First-principles data

Q: What does LDA give for RbMgBi (space group P4/nmm) (-2.25% biaxial strain parallel to (110), zero out-of-plane strain) (remark: without LO-TO splitting)?
A: The ω_max(Γ) is 255 cm^-1.

Task: estimate the r²SCAN result for HfZrO4 (space group Pmmn) (remark: without LO-TO splitting).
Answer: ω_max(Γ) 668 cm^-1

Q: What does CHGNet 0.3.0+D3(BJ) (machine-learned potential) give for CuSeO3 (space group P-1) (under 2 GPa pressure) (remark: not the ground state; without LO-TO splitting)?
A: The ω_max(Γ) is 748 cm^-1.

Task: estimate the PET-OMat-S (machine-learned potential) result for Pb3ZnS2Se2 (space group R3m) (remark: without LO-TO splitting).
Answer: ω_max(Γ) 231 cm^-1

Task: estimate the r²SCAN result for CaLa2SnO6 (space group R3) (at the lattice parameters of PbLa2SnO6) (remark: without LO-TO splitting).
Answer: ω_max(Γ) 542 cm^-1

Task: estimate the rVV10 result for Sn7GeAs8Se8 (space group P2) (under 1 GPa pressure) (remark: without LO-TO splitting).
Answer: ω_max(Γ) 262 cm^-1

Task: estimate the GGA-PBEsol result for ScVO4 (space group Cmcm) (remark: without LO-TO splitting).
Answer: ω_max(Γ) 928 cm^-1
Measurements on ScVO4 (I41/a) find a highest zone-centre phonon of 826.1 cm⁻¹ (powder, Raman).

Q: What does GGA-PBEsol give for C54-TiSi2 (uniaxial ε_[100] = +2.4%, ε_⊥ = 0) (remark: without LO-TO splitting)?
A: The ω_max(Γ) is 426 cm^-1.

Task: estimate the GGA-PBEsol result for K2PbZrTe4 (space group P2/m) (remark: without LO-TO splitting).
Answer: ω_max(Γ) 165 cm^-1

Task: estimate the GGA-PBEsol result for RbKZnSn (space group P21/m) (+3.6% biaxial strain parallel to (001), zero out-of-plane strain) (remark: without LO-TO splitting).
Answer: ω_max(Γ) 225 cm^-1

Q: What does r²SCAN give for SnHf3CGe3 (space group P3m1) (on the lattice of SnPb3CGe3) (remark: without LO-TO splitting)?
A: The ω_max(Γ) is 619 cm^-1.

Task: estimate the GGA-PBEsol result for La2YTi (space group Pmmm) (remark: without LO-TO splitting).
Answer: ω_max(Γ) 174 cm^-1